DFT results

Crystal & Symmetry & System & Functional & Volume [A^3/atom] & experiment \\
\hline
fluorite cadmium fluoride & - & +1.6% (111) biaxial strain & PBE+D3 & 13.8 & unstrained CdF2 (Fm-3m): volume = 13.03 Å³/atom (diffraction) \\
TiZr2O6 & C222, no. 21 & - & GGA-PBEsol & 23.2 & - \\